DFT results

Ag2RbSbS4 [P3221, No. 154] / r2SCAN+D4 / E_form -0.49 eV per atom
RTA (RbTiO(AsO4)) [Pna21, No. 33] / PBEsol / unit cell dimension a 13.260 angstrom / b 6.679 angstrom / cell length c 10.767 angstrom [lab value: a = 13.218, b = 6.65, c = 10.761 Å (10 K, diffraction, on the paper's own axes)]